Simulation summary

In2Ga2S3Se (space group #160) was studied in optB88-vdW, where its calculated E_gap equals 0.5 eV.

zinc-blende aluminum arsenide (space group #216) (at 4.5 GPa) was studied in PBE0@PBE, where its calculated E_gap equals 2.6 eV. When AlAs (cubic, F-43m) at ambient pressure is measured, the band gap is 2.16 eV (indirect).

LuSc3O6 (space group #148) was studied in PBEsol0+SOC, where its calculated E_gap equals 6.6 eV.

AtCl3 (space group #36) (+5.4% shear strain between [100] and [001]) was studied in M05, where its calculated E_gap equals 3.3 eV.

LiAgO (space group #216) was studied in r²SCAN0, where its calculated E_gap equals 1.1 eV.

Within optB88-vdW, RbCsHg2As2 (space group P-3m1) is found to have a calculated E_gap of 0.0 eV.

Within HSE06 hybrid DFT, W2MoSi2C5 (space group #156) is found to have a calculated E_gap of 0.0 eV.

Within MS1, α-V2O5 (space group Pmmn) (+1.5% biaxial strain in the (100) plane) is found to have a calculated E_gap of 2.2 eV. Measurements on unstrained V2O5 (Pmmn) find a band gap of 2.34 eV.

Within GW (G₀W₀@PBE), NaLiSrSiO4 (space group I-4) (-1% biaxial strain in the (001) plane) is found to have a calculated E_gap of 7.1 eV.

Within SOGGA, Zr3Ti2Ag (space group #123) is found to have a calculated E_gap of 0.0 eV.

Within HSE06 hybrid DFT, CsH (space group R3m) is found to have a calculated E_gap of 3.4 eV. As measured, CsH (Fm-3m) has a band gap of 4.4 eV (at zero pressure).

Within DFT (PBEsol), wurtzite gallium nitride (+6.75% shear strain between [11-20] and [1-100]) is found to have a calculated E_gap of 1.6 eV. Experiment gives unstrained GaN (wurtzite, P63mc) a band gap of 3.4 eV (at Γ).

Ge4F4I3Br (space group #8) was studied in DD-r²SCANH, where its calculated E_gap equals 3.9 eV.

Within r2SCAN meta-GGA, YLu3Al4 (space group #229) is found to have a calculated E_gap of 0.0 eV.

chalcopyrite magnesium silicon arsenide (+1.6% biaxial strain in the (100) plane, other dimensions held) was studied in DD-r²SCANH, where its calculated E_gap equals 2.0 eV. Measurements on unstrained MgSiAs2 (I-42d) find a band gap of 1.83 eV.

TiNb3C4 (space group Pm-3m) was studied in r2SCAN meta-GGA, where its calculated E_gap equals 0.0 eV.